Calculated properties

| crystal | space group | system | method | remark | result | measured |
|---|---|---|---|---|---|---|
| MnP-type palladium monosilicide | - | - | HSE06 | - | volume 14.6 A^3/atom | volume 14.51 Å³/atom (diffraction) |
| cubic SbBi3 | Im-3m, No. 229 | - | r²SCAN | doubtful | mean Fermi speed 10.17 10⁵ m/s | - |
| tetragonal Ca2Rh | I4/mcm, No. 140 | - | AM05 | - | N(E) within ~0.2 eV of EF 0.591 states/eV per atom | - |
| InBiSb2S3Te3 | Cm | Cm order with 67% unlike pairs | HSE06+D3(BJ) | - | calculated Eg 0.81 eV | - |